DFT results

crystal, symmetry, system, experimental value, functional, calculated band gap [eV]
Tl2S, R3, on the r2SCAN+rVV10 structure, "band gap 1.12 eV (anti-CdI2-type superstructure, optical absorption)", DD-RSH-CAM with spin-orbit coupling, 1.17